As measured, unstrained RuSi (P213) has a band gap of 0.26 eV (electrical transport). Within DFT-LDA, B20 RuSi (under biaxial strain of +3.6% in the (001) plane, other dimensions fixed) (remark: doubtful: the gap is so narrow that the bands may be crossed or inverted) is found to have a calculated band gap of 0.1 eV.